DFT-r2SCAN run on Zn2SnO4 (P4122) finished: formation energy from the elements = -1.73 eV per atom
r²SCAN+rVV10 run on Ho₅Sb₄Se (No. 87) (remark: 100% if the elements aren't told apart) finished: dominant facet family's share of the equilibrium crystal shape (ECS) area = 66 %
the study of doping limits (r²SCAN, against HSE06's band edges) run on In₂SeS₂ (No. 141) finished: p-type dopability limit above the valence band edge = 0.47 eV, E_CBM − E_pin for n-type doping = -0.50 eV
a search for surface states (r²SCAN+rVV10) run on Cu₂InAlTe₂Se₂ (No. 5) (remark: may differ on a face or cut of like energy) finished: theoretical band gap narrowing due to unoccupied surface states = 0.00 eV, theoretical intrusion of filled surface bands into the bulk gap = 0.00 eV, theoretical part of the energy gap E_g taken up by surface states = 0.00 eV
r²SCAN+rVV10 run on Bi₃AsS₃ (No. 11) finished: density = 6.99 g/cm^3, E_hull (compound itself excluded from the hull) = 66 meV/atom, cohesive energy of the solid = 3.12 eV per atom
DFT-HSE06 run on rutile GeO₂ finished: theoretical direct gap E_g^dir = 3.82 eV; vs observed: band gap 4.6 eV (rutile, single crystal, spectroscopic ellipsometry)
an estimate of Ce³⁺'s light (r²SCAN+U ΔSCF and a learned potential's force constants, scaled to measurement) run on Y₂Si₃O₃N₄ melilite finished: estimated Ce³⁺ 5d→4f emission energy = 2.58 eV
r²SCANh run on CaCo₄O₈ (No. 12) finished: magnetization M = 0.00 μB/atom
DFT-r2SCAN run on CuV5O12 (C2/m) finished: cell volume per atom = 10.2 Å³/atom
r²SCAN+rVV10 run on CdZn3Te4 (P-43m), (310) surface (remark: perhaps lowered by a distortion) finished: surface energy per unit area = 0.51 J/m²
DFT-r2SCAN run on Bi₃FeO₆ (No. 36), (110) surface (remark: the crystal distorts in a learned potential) finished: semi-local DFT electron affinity (EA) = 3.41 eV, ionisation potential from a semi-local functional = 5.24 eV
DFT-r2SCAN run on PrNi₂Si₂ (No. 139) finished: transport spin polarization (negative if minority spins dominate) = 0.00 %, minimum plasma frequency over all directions = 4.45 eV, intraband plasma frequency maximised over crystal directions = 5.50 eV, resistivity scaling figure of merit ρ_0 × λ = 11.1 10⁻¹⁶ Ω m², ρ_0λ along the optimal transport axis = 9.6 10⁻¹⁶ Ω m², resistivity scaling figure of merit ρ_0 × λ (worst axis) = 12.0 10⁻¹⁶ Ω m²
r²SCAN+rVV10 run on Mg₅Ta₃N₈ (No. 166) finished: shear modulus G = 161 GPa, E-modulus = 386 GPa
DFT-HSE06 run on Mg3ZnO4 (R-3m) finished: theoretical direct gap E_g^dir = 5.26 eV
DFT-r2SCAN run on Sr₃Pd₂Zn₂P₄ (No. 164), (0001) surface (remark: on (0001), with the saddle 0.06 eV below the gas) finished: energy barrier for dissociating gaseous H₂S on the surface (r²SCAN) = 0.00 eV
DFT-r2SCAN run on AgSbSe₂ (No. 166) finished: bulk modulus K = 64 GPa
DFT-r2SCAN run on chalcopyrite ZnSnSb₂, (211) surface finished: surface energy per unit area = 0.54 J/m²
DFT-r2SCAN run on D03 Fe₃Co (No. 225), (331) surface finished: surface energy per unit area = 2.78 J/m²
r²SCAN+rVV10 run on Ge₂SiSe₆ (No. 15) finished: donor level depth E_C − E_D (hydrogenic model) = 110.4 meV, a_B* of a hydrogen-like donor = 6.7 Å, static dielectric constant for point-charge screening = 9.6
DFT-r2SCAN run on ScMnGe (No. 62), (001) surface finished: surface energy per unit area = 1.70 J/m²
r²SCAN+rVV10 run on Cu₂HgSiSe₂S₂ (No. 5) finished: formation energy from the elements = -0.42 eV per atom
derived from a search for surface states (r²SCAN) run on LuAlO3 (Pnma) (remark: may differ on a face or cut of like energy) finished: surface-to-bulk band gap ratio (semilocal DFT) = 59 %
DFT-r2SCAN run on Bi₂O₂S (No. 58), (010) surface finished: surface energy per unit area = 0.45 J/m²
r²SCAN+rVV10 run on Ga₂SiSe (No. 122), (101) surface (remark: may be polar) finished: surface energy per unit area = 0.98 J/m²
DFT-r2SCAN run on Re3Fe13 (Amm2), (131) surface finished: surface energy per unit area = 2.90 J/m²
DFT-HSE06 run on In₂SnTe₄ (No. 82) finished: theoretical direct gap E_g^dir = 1.19 eV
DFT-r2SCAN run on Hf₂Al₄C₅ (No. 166), (0001) surface (remark: on (0001), next to Al and C) finished: energy barrier for dissociating gaseous H₂ on the surface (r²SCAN) = 0.824 eV, E_ads(dissociated H₂, adjacent fragments, r2SCAN) = 0.35 eV, E_TS(H₂ dissociation, r²SCAN) = 0.82 eV
r²SCAN+rVV10 run on Rb₄OI (No. 129) finished: E_exfol = 14.2 meV/Å^2, E_exf (no vdW term) = 11.06 meV/Å^2
DFT-r2SCAN run on Ga₂AlTe₃ (No. 12), neutral Ga monovacancy, Ga-rich conditions finished: E_form = 1.75 eV
DFT-r2SCAN run on TbAg₄Cd (No. 216), (210) surface finished: surface energy per unit area = 1.13 J/m²
r²SCAN+rVV10 run on Sb₂AsSe (No. 166), (0001) surface finished: surface energy per unit area = 0.29 J/m²
DFT-r2SCAN run on Mn₂Fe₃Ga₃ (No. 47) finished: shear modulus G = 62 GPa, E-modulus = 159 GPa